Benchmark for C15 PuMn2

### Volume
| source | value | notes |
|---|---|---|
| GGA-PBE | 15.51 Å³/atom | calculated |
| experiment | 16.14 Å³/atom | diffraction |

### Density
| source | value | notes |
|---|---|---|
| GGA-PBE | 12.63 g/cm³ | calculated |
| experiment | 11.95 g/cm³ | Cu2Mg type, X-ray |